First-principles data

1. ferroelectric NNaO₂: rVV10 bulk modulus 32 GPa; vs experimental value: bulk modulus = 21.9 GPa (single crystal, diamond-anvil single-crystal XRD)
2. cubic perovskite F₃KMn: r2SCAN+U bulk modulus 69 GPa; vs experimental value: bulk modulus = 64 GPa (cubic perovskite, 298 K, Murnaghan equation of state fit, X-ray diffraction under pressure)
3. rock-salt BaSe: PBE+D3 bulk modulus 39 GPa; vs experimental value: bulk modulus = 36 GPa (NaCl type, mean cation polyhedral modulus, equals crystal's by symmetry)
4. layered CoLiO₂ (No. 166): BEEF-vdW bulk modulus 145 GPa; vs experimental value: bulk modulus = 149 GPa (powder, high-pressure X-ray diffraction)
5. alpha-Cr₂Zr: r²SCAN bulk modulus 82 GPa; vs experimental value: bulk modulus = 162 GPa (C15)
6. kieserite-type FeSO₄·H₂O: LDA, Reuss's bound, as under hydrostatic pressure bulk modulus 57 GPa; vs experimental value: bulk modulus = 45 GPa (high-pressure diffraction)
7. O₄TbV (No. 141): B3LYP bulk modulus 132 GPa; vs experimental value: bulk modulus = 122 GPa (zircon, powder, 300 K, high-pressure synchrotron XRD)
8. rock-salt AgBr (Fm-3m): OFR2 bulk modulus 50 GPa; vs experimental value: bulk modulus = 40.8 GPa (single crystal, 298 K, from single-crystal elastic constants)